NbOBr2 in P-1 / MACE-MPA-0+D3(BJ) (machine-learned potential) (remark: doubtful) / volume 22.7 Å³ per atom
Pd2Co2Ni2SiGe2 in Pm / DFT-r2SCAN / volume 12.8 Å³ per atom
Zn4Ag3 in I4/mmm / PET-OMAD-S (machine-learned potential) / volume 14.9 Å³ per atom
SrCuS2 in Cmcm / DFT-r2SCAN / volume 23.1 Å³ per atom
Cs3ClBr2 in P-3m1 / DFT-PBEsol / volume 44.6 Å³ per atom
ScBi7O4S8 in I4mm / r2SCAN+D3(BJ) / volume 21.3 Å³ per atom
LiH2N in C2/c / HSE06+D3 / volume 8.0 Å³ per atom [experiment: LiH2N (I-4): volume 8.15 Å³/atom (diffraction)]
HfZr2Co9 in R-3m / DFT-r2SCAN / volume 12.6 Å³ per atom
Fe2PtNi4 in Cm / DFT-r2SCAN / volume 11.8 Å³ per atom
MgHf2S4 in C2/m / DFT-PBEsol / volume 19.1 Å³ per atom
InAl3As4 in P1 / PET-OMat-S (machine-learned potential) / volume 24.9 Å³ per atom
PtPd4Au4 in I4/mmm / DFT-r2SCAN / volume 16.1 Å³ per atom
CaCoB in P4/nmm / DFT-r2SCAN / volume 17.2 Å³ per atom
SrZnCl4 in I41/a / SevenNet-0 (machine-learned potential) / volume 26.5 Å³ per atom
Mg8Rh2Au in C2/m / DFT-r2SCAN / volume 18.0 Å³ per atom
La6SbAs5 in C2/m / PET-OMAD-S (machine-learned potential) / volume 29.8 Å³ per atom
BaAg2BSe4 in I-42m / SevenNet-0 (machine-learned potential) / volume 25.0 Å³ per atom
TaAl in P6_3/mmc / EAM (force field) (remark: doubtful: it relaxed to a cell whose proportions differ from the given one's by over 8%) / volume 17.6 Å³ per atom
A15 Cr3Rh in Pm-3n / PET-OMat-S (machine-learned potential) / volume 12.4 Å³ per atom
HfZrMn2Rh2Ge2 in P-4m2 / DFT-r2SCAN / volume 14.5 Å³ per atom
Cs2OsO4 in I-42m / PBEsol0 / volume 28.0 Å³ per atom
ZrTeSe4 in P2/m / SevenNet-0+D3(BJ) (machine-learned potential) / volume 25.6 Å³ per atom
Mg2CdZnO4 in Cm / DFT-r2SCAN / volume 12.9 Å³ per atom
TaNb2MoAs4 in P1 / DFT-PBEsol / volume 16.8 Å³ per atom